DFT results

According to HISS, L10 MnNi (P4/mmm) has a DOS near E_F (about ±0.2 eV) of 0.119 states/eV per atom, a near-E_F spin polarization of 100 % and a highest spin moment of any atom of 4.143 μB.
According to PBEsol, BaSr3Li4Sb4 (C2/m) has a volume of 28 Å3/atom.
At the SevenNet-0 (machine-learned potential) level, Na2SiTeO6 (R3) shows a G_VRH of 41.39 GPa, a Hill-averaged Young's modulus of 107.2 GPa, an elastic modulus C11 of 224.9 GPa, an elastic modulus C12 of 92.40 GPa, an elastic modulus C13 of 29.82 GPa and an elastic modulus C33 of 108.4 GPa.
According to r2SCAN, HfRh2Ni (P4/mmm) has a ΔH_f of -0.7 eV per atom.
According to TASK, Hg4At3Br5 (Cm) has a calculated VBM–CBM gap of 2.3 eV.
At the HSE06 level, Ta3AlC2 (tantalum aluminum carbide) (P63/mmc) (+1.5% [1-100] uniaxial strain, lateral dimensions fixed) shows a DOS near E_F (about ±0.4 eV) of 0.135 states/eV per atom, an energy relative to the unstrained structure of 4.505 meV per atom and a uniaxial stress σ (positive in tension) of 7.162 GPa.
At the r2SCAN level, ordered Cd0.2Hg0.8Se (I-4) (remark: without LO-TO splitting) shows a highest optical phonon frequency at Γ of 181 cm^-1.
At the PBEsol level, intermetallic V2CuAl (P4/mmm) (remark: without LO-TO splitting) shows a highest optical phonon frequency at Γ of 372 cm^-1.
At the PET-OMAD-S (machine-learned potential) level, V2AlC MAX phase (P63/mmc) (-1.5% biaxial strain in the (10-10) plane, other dimensions held) shows an energy relative to the unstrained structure of 6.878 meV per atom and a mean in-plane normal stress in the tension-positive convention of -6.645 GPa.
According to PBEsol, CdY3N (Pm-3m) has a density of 6.020 g/cc, an average nearest-neighbor distance of 2.582 Å, a unit-cell parameter a of 4.769 Å and a mean bond length between the Cd site and its 12 nearest neighbours of 3.372 Å.
According to PBEsol, Si9C (R3m) (remark: without LO-TO splitting) has a highest optical phonon frequency at Γ of 724 cm^-1.
At the SG4 level, L12 HfPt3 (Pm-3m) (-0.75% biaxial strain in the (001) plane) shows a volume of 16 Å3/atom. Experiment gives unstrained HfPt3 (P63/mmc) a volume of 15.83 Å³/atom (diffraction).
At the r2SCAN level, InAl2As2P (P3m1) (remark: without LO-TO splitting) shows a highest optical phonon frequency at Γ of 389 cm^-1.
According to HSE06+BSE, Ra2MgF6 (I4/mmm) (on the lattice of Ba2MgF6) has a BSE refractive index at 589 nm of 1.641.
According to r2SCAN, Mg3BeTe4 (magnesium beryllium telluride) (P-43m) has a volume of 31 Å3/atom.
At the LDA level, GeSiN2O (Cm) (+1.5% biaxial strain in the (001) plane) shows a calculated VBM–CBM gap of 3.5 eV.